First-principles data

Task: estimate the sX-LDA result for HfNi2Si2 (I4/mmm).
Answer: calculated energy band gap 0.00 eV

Task: estimate the DFT-LDA result for Hg₂PbSe₂Te (Immm).
Answer: density of states within about 0.2 eV of the Fermi energy 0.299 states/eV per atom

Task: estimate the HSE06 hybrid DFT result for BaCaCdP2 (Cmc21) (on the lattice of BaCaZnP2).
Answer: calculated minimum direct band gap 1.768 eV

Task: estimate the HSE06 hybrid DFT result for Ag₇Ir (Fm3̄m) (at p = 3 GPa).
Answer: density of states within about 0.2 eV of the Fermi energy 0.312 states/eV per atom

Task: estimate the WC result for Sc2Se3 (R-3) (remark: doubtful: it includes the strain energy of another functional's geometry).
Answer: heat of formation -1.71 eV/atom

Task: estimate the PET-OMat-S (machine-learned potential) result for Co2BiCu2In (P3m1).
Answer: Hill shear modulus 17.60 GPa, E_VRH 49.18 GPa, elastic stiffness constant C11 148.1 GPa, elastic stiffness constant C12 72.36 GPa, elastic stiffness constant C13 73.10 GPa and elastic stiffness constant C33 70.65 GPa

Q: What does r2SCAN meta-GGA give for Ta₃B₄ (Immm) (under uniaxial strain of +1.5% in the [001] direction)?
A: The a-axis length is 3.129 Å, the b is 3.274 Å, the lattice constant c is 14.23 Å, the density is 13.35 g cm⁻³, the ⟨d_NN⟩ is 2.076 Å and the minimum first-shell distance around B is 1.830 Å.
In the lab, Ta3B4 (Immm) shows a = 3.133 Å (on the paper's own axes). In the lab, unstrained Ta3B4 (Nb3B4 type, Immm) shows a density of 13.6 g/cm³ (X-ray).

Q: What does DFT (PBEsol) give for Be₂Cd₃S₃Te₂ (I4̄m2)?
A: The calculated energy band gap is 0.55 eV.

Q: What does DFT (PBEsol) give for Mg6MnAs2 (P-62m)?
A: The calculated energy band gap is 0.00 eV.

Task: estimate the PET-OMAD-S (machine-learned potential) result for Be2GeSiAs4 (P1).
Answer: isotropic aggregate V_S 3.244 km s⁻¹ and Debye temperature Θ_D from the average sound velocity 399.4 K

Q: What does HSE06 hybrid DFT give for Mo₂As₃ (C2/m) ((001) biaxial strain, ε = -0.8%)?
A: The calculated energy band gap is 0.00 eV.

Q: What does HSE06 hybrid DFT give for V₃WS₂Se₆ (P3m1) (remark: doubtful: it includes the strain energy of another functional's geometry)?
A: The heat of formation is -0.85 eV/atom.

Task: estimate the GAM result for Si13C (Imm2) (remark: doubtful: the gap is so narrow that the bands may be inverted).
Answer: harmonic mean of the directional hole effective masses 0.272 m_0

Task: estimate the r2SCANh result for AgLi₂F₃ (P3̄m1) (at p = 1.5 GPa).
Answer: calculated energy band gap 3.52 eV

Task: estimate the r2SCAN meta-GGA result for CrZr₂Hf₃N₆ (P2/m) (under uniaxial strain of -1% in the [100] direction).
Answer: density of states within about 0.4 eV of the Fermi energy 0.298 states/eV per atom, spin polarization ratio near the Fermi energy -3.95 % and maximum atom-resolved spin moment 2.440 Bohr magnetons

Task: estimate the r2SCAN meta-GGA result for ScPtAuCu (Pmmm).
Answer: b 3.949 Å, density 13.02 g cm⁻³, ⟨d_NN⟩ 2.774 Å, minimum first-shell distance around Cu 2.774 Å and largest Cu–ligand distance in the first coordination shell 2.864 Å